Computed values

## As23Br23S24Se2 (P1, triclinic)
HSE06+D3 results
E_form: -0.3 eV per atom

## Ta-Ni-Os compound Ta6NiOs (Pm-3, cubic), (312) surface plane, spin polarization neglected
r2SCAN results
work function: 3.9 eV

## PaNS (Pnma)
optB86b-vdW results
crystal density: 9.36 g/cm3
decomposition energy (negative if stable): 131 meV/atom

## TaW3N6 (tantalum tungsten nitride) (Pmn21, orthorhombic), (010) surface plane
r2SCAN results
work function: 7.3 eV

## K3Mo2O8 (potassium molybdenum oxide) (C2/c, monoclinic)
r²SCAN+U results
bulk modulus B0: 27 GPa

## VNi3 (P21/m)
r2SCAN results
crystal density: 8.68 g/cm3
decomposition energy (negative if stable): -46 meV/atom
cohesion energy: 4.88 eV per atom
DOS at the Fermi level: 0.64 per eV per atom

## C2Hf3P2 (P-3m1, trigonal)
r2SCAN results
crystal density: 9.86 g/cm3
decomposition energy (negative if stable): 222 meV/atom
cohesion energy: 6.78 eV per atom
DOS at the Fermi level: 0.28 per eV per atom

## Pr-Y-Pt-Bi compound Pr2Y3Pt2Bi (I-42m, tetragonal)
r2SCAN results
E_form: -1.0 eV per atom

## Ag3Sc2V3O12 (silver scandium vanadium oxide) (Ia-3d, cubic)
r2SCAN results
magnetic moment per atom: 0.0 Bohr magnetons per atom

## VF5 (vanadium fluoride) (P-4, tetragonal)
r²SCAN+rVV10 results
atomic volume: 19 Å³/atom
experimental value: VF5 (Pnma): volume 14.16 Å³/atom (diffraction)

## B6O18PbSr6Zr (R-3, rhombohedral)
DD-RSH-CAM results
calculated fundamental gap at the DD-RSH-CAM level: 6.64 eV

## YOsB2 (yttrium osmium boride) (Pnma, orthorhombic), neutral vacant Y site, Y-rich chemical potentials
r2SCAN results
energy of formation: 4.3 eV

## V2W4O17 (vanadium tungsten oxide) (P1, triclinic)
r2SCAN results
atomic volume: 14 Å³/atom

## Ra3GaN3 (P63/m)
r2SCAN results
atomic volume: 25 Å³/atom

## Ta-Ru-Cd compound Ta2Ru3Cd2 (I4/mmm, tetragonal)
r2SCAN results
E_form: -0.3 eV per atom

## Co2V2O7 (cobalt vanadium oxide) (P21/c, monoclinic)
r2SCAN results
max. atomic moment: 2.50 μ_B
spontaneous magnetization: 0.00 T
E(lowest non-FM order) − E(FM): -6 meV per magnetic atom

## Co2CuTe (cobalt copper telluride) (P4mm, tetragonal), (001) surface plane
RPBE results
RPBE ΔE_ads(*H): 0.01 eV
DFT-RPBE CO adsorption energy: 0.00 eV
RPBE adsorption energy of H relative to that of CO: 0.01 eV

## LiGaSn2O6 (lithium gallium tin oxide) (Pnn2, orthorhombic)
r²SCAN+rVV10 results
atomic volume: 11 Å³/atom

## HfPt2CdAs2 (hafnium platinum cadmium arsenide) (I-42d, tetragonal), neutral vacant Cd site
r2SCAN results
change in net spin moment caused by a single vacancy: 0.00 μ_B

## Hg3Ga2S6 (P21)
r2SCAN results
hydrogenic donor binding energy: 11.3 meV
aB* of a hydrogen-like donor: 43.0 Å
total (electronic + ionic) dielectric constant ε0 for screening of a point charge: 14.8

## monoclinic LaO4Ta
HSE06 results
calculated min. direct gap: 5.17 eV
calculated band gap including spin-orbit coupling: 5.01 eV

## FeB-type LaSi (Pnma)
r²SCAN+rVV10 results
E_form: -0.8 eV per atom
experimental value: formation enthalpy -130 kJ/mol (298 K)

## Ti5MoGa3 (P63/mcm)
r2SCAN results
max. atomic moment: 0.88 μ_B
spontaneous magnetization: 0.09 T
abs(P(EF)): 32 %
E(lowest non-FM order) − E(FM): 8 meV per magnetic atom

## B2BeCrO12V2 (C2, monoclinic), (001) surface plane
r²SCAN+rVV10 results
remark: from the mean of two faces 0.6 eV apart
depth of the valence band maximum below the vacuum level in semilocal DFT: 8.81 eV
χ (semilocal DFT): 6.56 eV

## BaFIPbSe (P4/nmm, tetragonal)
optB86b-vdW results
E_form: -2.0 eV per atom

## AsCa3LaSeTe2 (R3m, rhombohedral), neutral vacant Se site
r²SCAN+rVV10 results
change in net spin moment caused by a single vacancy: 0.00 μ_B

## CaGd3Tb4N8 (calcium gadolinium terbium nitride) (Cmmm, orthorhombic), (401) surface plane
r2SCAN results
work function: 3.6 eV

## P2SiZn (Pca21, orthorhombic), (010) surface plane, terminated at a different atomic plane
r2SCAN results
surface energy γ: 0.9 J m⁻²

## Gd8AgGa7O24 (P1)
r2SCAN results
remark: the magnetic order is undecided
max. atomic moment: 6.87 μ_B
spontaneous magnetization: 0.00 T
E(lowest non-FM order) − E(FM): -1 meV per magnetic atom

## Ni4Al3Si5 (nickel aluminum silicide) (R3m, rhombohedral), (0001) surface plane
RPBE results
DFT-RPBE CO adsorption energy: -0.60 eV

## Bi3FO4 (I23, cubic)
r2SCAN results
modulus of elasticity in shear: 29 GPa
tensile modulus: 72 GPa

## Sr15PdTi16O48 (strontium palladium titanium oxide) (I4mm, tetragonal)
HSE06 results
E_form: -3.2 eV per atom